Simulation summary

Crystal & Space group & System & Theory & Remark & Result & experiment \\
\hline
monoclinic Mg4Ni3Cu & C2/m, monoclinic & - & DFT-PBEsol & - & volume per atom 14.0 Å^3/atom & - \\
tetragonal TaWMoSi6 & I4mm, tetragonal & - & PET-MAD-S 1.6 (machine-learned potential) & without LO-TO splitting & highest Γ-point phonon frequency 430 cm^-1 & - \\
monoclinic Cu2HgSiSSe3 & Cm, monoclinic & (0 1 0) surface, thickness t = 12.0 Å & DFT-r2SCAN & - & surface energy γ 0.46 J m⁻² & - \\
orthorhombic W6SeS3 & Amm2, orthorhombic & - & PET-OMat-S (machine-learned potential) & doubtful: it includes the strain energy of another functional's geometry & formation energy from the elements 0.02 eV/atom & - \\
MgGeO3 ilmenite & - & (10-11) surface, thickness t = 12.3 Å & DFT-r2SCAN & - & computed Eg 3.19 eV & bulk MgGeO3 (Pbca): optical gap 5.68 eV (polycrystal, 295 K, diffuse reflectance) \\
NaCl-type KBr & - & (0 0 1) surface, thickness t = 13.1 Å & evGW0@PBEsol & doubtful & computed minimum vertical band gap 7.598 eV & bulk KBr (Fm-3m): band gap 7.3 eV (threshold of recombination-luminescence excitation) \\
TeSeO4 & Pmc21 & - & mTASK & - & electron effective mass m* 0.90 m_e & - \\
monoclinic Sr2YSbO6 & P2_1/c, monoclinic & (0 1 0) surface, thickness t = 8.8 Å & rev-vdW-DF2 & - & computed Eg 2.31 eV & - \\
hexagonal YSi2 & - & - & PBEsol+SOC & - & DOS near EF (about ±0.4 eV) 0.523 states/eV per atom & - \\
monoclinic BiAs3Se6 & P2_1/m, monoclinic & - & DFT-r2SCAN & - & a-axis length 11.76 Å; unit-cell parameter b 3.855 Å; lattice parameter c 12.48 Å & - \\
Cu7GaSi2 & I4/mmm & Pb substituting for Ga, 1 in 5 & DFT-PBEsol & - & DOS near EF (about ±0.4 eV) 0.300 states/eV per atom & - \\
rhombohedral Ta3Ru4Al & R-3m, rhombohedral & Nb at the Ta position (8-fold site), site fraction 1/12 & r²SCAN+rVV10 & - & DOS near EF (about ±0.4 eV) 0.739 states/eV per atom & - \\
cubic PdSe2 & - & Zn at the Pd position, site fraction 1/8 & DFT-PBEsol & - & energy of substitution 0.16 eV & - \\
orthorhombic InAlB2N4 & Pmm2, orthorhombic & neutral Al vacancy defect, 32-atom cell, μi = μi(pure element) & WC & doubtful: it includes the strain energy of another functional's geometry & formation energy 5.04 eV & - \\
tetragonal LiCdPSe4 & I-4, tetragonal & (1 0 0) surface, thickness t = 12.4 Å & DFT-HSE06 & - & ionization energy 6.50 eV & - \\
tetragonal ZrTi4 & I4/m, tetragonal & (0 0 1) surface, thickness t = 8.3 Å & DFT-r2SCAN & - & DOS near EF (about ±0.2 eV) 1.868 states/eV per atom & - \\
Cd5STe4 & Cm & (010) surface, 4.5 Å film & PET-OMat-S+D3(BJ) (machine-learned potential) & - & surface energy γ 0.33 J m⁻² & - \\
monoclinic HfCr2Al5 & C2/m, monoclinic & Y at the Hf position, site fraction 1/4 & vdW-DF2 & doubtful: it includes the strain energy of another functional's geometry & energy of substitution -1.77 eV & - \\
Ba4SrAu & P21/m & (010) surface, 12.5 Å film & DFT (LDA) & - & WF 0.88 eV & - \\
orthorhombic GaVO4 & Cmcm, orthorhombic & (1 1 0) surface, thickness t = 9.2 Å & DFT-HSE06 & - & computed minimum vertical band gap 1.822 eV & - \\
tetragonal VSn2 & I4/mcm, tetragonal & (1 0 1) surface, thickness t = 4.1 Å & DFT-r2SCAN & - & average nearest-neighbor distance ⟨dNN⟩ 2.460 Å; extent of the slab's atomic coordinates along the surface normal 2.431 Å; closest atom–atom distance 2.058 Å & - \\
monoclinic MgFeF4 & C2/c, monoclinic & Cl at the F position (next to 1 Fe and 2 Mg), site fraction 1/16 & mTASK & - & net spin magnetic moment per cell 16 Bohr magnetons; maximum local spin moment 3.820 Bohr magnetons & - \\
hexagonal GdAuSn & P6_3mc, hexagonal & - & DFT-HSE06 & - & magnetic moment 2.34 μ_B/atom & - \\
hexagonal Y5Ge3 & P6_3/mcm, hexagonal & - & DFT-r2SCAN & - & DOS near EF (about ±0.4 eV) 0.519 states/eV per atom & - \\
tetragonal ZrSiO4 & I4_1/amd, tetragonal & Cd at the Si position, site fraction 1/6 & MACE-MPA-0 (machine-learned potential) & - & energy of substitution 10.44 eV & - \\
cubic SrYPb6 & Fm-3m, cubic & neutral Sr vacancy defect, supercell size: 32 atoms & DFT (LDA) & - & DOS near EF (about ±0.4 eV) 0.480 states/eV per atom & - \\
tetragonal Mn3Fe4 & I4mm, tetragonal & (1 0 0) surface, thickness t = 4.9 Å & DFT-r2SCAN & - & magnetic moment 2.94 μ_B/atom & - \\
monoclinic NiCu3 & C2/m, monoclinic & neutral O in an interstitial position, supercell size: 32 atoms & DFT (LDA) & doubtful: the average over energy may be far from the value at the Fermi level itself, and can even change the other way & DOS near EF (about ±0.4 eV) 0.501 states/eV per atom & - \\
monoclinic MgPb3SnS5 & Cm, monoclinic & Ag at the Pb position (site 2 of 3), site fraction 1/9 & DFT-PBEsol & - & computed widest gap in the density of states around EF 0.274 eV; computed HOMO-LUMO energy gap ΔEHL 0.000 eV & - \\
orthorhombic Bi2OSF2 & Pmc2_1, orthorhombic & (1 1 0) surface, thickness t = 10.3 Å & DFT-HSE06 & - & computed minimum vertical band gap 3.338 eV & - \\
orthorhombic Ti6Ru5Ir & Immm, orthorhombic & (0 0 1) surface, thickness t = 12.9 Å & DFT-HSE06 & - & WF 4.59 eV & - \\
trigonal Rb2LiRhBr6 & P-3m1, trigonal & (10-10) surface, thickness t = 18.9 Å & DFT-r2SCAN & - & ionization energy 5.54 eV & - \\